Zn4HgSeTe4 [Cm]
functional: DFT-PBEsol
calculated E_g^dir: 0.454 eV

Al2Te2BrI [Cm]
functional: HSE06+D3
calculated E_g^dir: 2.708 eV

SnMgPbS3 [P3m1], on the lattice of PbCdSnS3
functional: DFT-r2SCAN
calculated E_g^dir: 0.680 eV

AuI (gold monoiodide) [C2/m]
functional: SCAN0
calculated E_g^dir: 3.070 eV

Co2SbAsSe2 [P2_1]
functional: SOGGA11-X
calculated E_g^dir: 3.284 eV

CaRbAt3 [P6_3/mmc], on the lattice of CsCaAt3
functional: DD-r2SCANH
calculated E_g^dir: 4.517 eV

Pb2Na2S3 [C2/m], -0.75% uniaxial strain along [001]
functional: HSE12
calculated E_g^dir: 2.293 eV

Ge2Si [I-4m2], +3% shear strain between [001] and [110]
functional: B1WC
calculated E_g^dir: 1.042 eV

CuGe2P3 [Imm2]
functional: DFT-HSE06
remark: doubtful
calculated E_g^dir: 0.593 eV
experiment: CuGe2P3 (E1, F-43m): optical gap = 0.9 eV (powder, 300 K, diffuse reflection)

MgCN2 (magnesium cyanamide) [R-3m]
functional: GLLB-SC
calculated E_g^dir: 7.236 eV

BiInTe3 [P21/m]
functional: PBE0-1/3
remark: doubtful: the k-mesh, or the interpolation on it, may be too coarse
calculated E_g^dir: 1.707 eV

Sr2BaO3 [P-3m1]
functional: TASK
calculated E_g^dir: 4.188 eV

Cd4SnSiO8 [I-4], on the lattice of Zn4SnSiO8
functional: TASK
calculated E_g^dir: 2.127 eV

Sc3AlN4 [I4/mmm], +0.5% biaxial strain in the (001) plane
functional: DFT-HSE06
calculated E_g^dir: 1.406 eV
energy relative to the unstrained structure: 0.652 meV/atom
avg. in-plane stress (+ = tension): 2.116 GPa

RbNaLi2Te2 [P4mm]
functional: DFT-HSE06
calculated E_g^dir: 2.703 eV

TaRbAs2 [I-42d], on the lattice of KTaAs2
functional: DFT-r2SCAN
calculated E_g^dir: 0.800 eV

YSH [P-6m2], -1.6% biaxial strain in the (11-20) plane
functional: AM05
calculated E_g^dir: 1.801 eV

Ti4HfS10 [C2/m], +1.6% biaxial strain in the (001) plane, other dimensions held
functional: EV93
calculated E_g^dir: 0.531 eV

CsHHfF6 [P1]
functional: v2-sregTM
calculated E_g^dir: 7.101 eV

In2Ga2AlP5 [I-4m2], on the lattice of In2Ga2AlAs5
functional: DFT-HSE06
calculated E_g^dir: 1.456 eV

Sr2BaI6 [R-3m]
functional: DFT-HSE06
calculated E_g^dir: 4.855 eV

β-B2O3 [Cmc21]
functional: DFT-HSE06
calculated E_g^dir: 10.90 eV

KLa2NbO6 [C2/m]
functional: WC
calculated E_g^dir: 3.782 eV

GaBP2 [R3m], +3% biaxial strain in the (0001) plane
functional: r2SCAN50
calculated E_g^dir: 4.034 eV

SnSi3Ge4 [R3m]
functional: DFT-HSE06
calculated E_g^dir: 0.453 eV

AlYCO [P6_3mc]
functional: DFT (LDA)
calculated E_g^dir: 2.030 eV

Cd2BeO3 [Imm2], -2.4% biaxial strain in the (001) plane, other dimensions held
functional: mBJ
calculated E_g^dir: 2.233 eV

CsZnI3 [Cmc21], at 6 GPa
functional: revM06
calculated E_g^dir: 5.260 eV

cubic SrF2 [Fm-3m], +1.5% shear strain between [001] and [110]
functional: DD-RSH-CAM
calculated E_g^dir: 12.97 eV

GeSe2 (germanium diselenide) [C222_1]
functional: DD-r2SCANH
calculated E_g^dir: 2.394 eV
experiment: GeSe2 (P21/c): band gap = 2.5 eV (crystalline)

CdCl2 (cadmium(II) chloride) [P4_2/mnm]
functional: DFT-HSE06
calculated E_g^dir: 3.937 eV
experiment: CdCl2 (R-3m): band gap = 6.4 eV (single crystal, near-normal-incidence reflectance)

SiGe [Pmma], +1.5% biaxial strain in the (010) plane
functional: TASK
calculated E_g^dir: 0.991 eV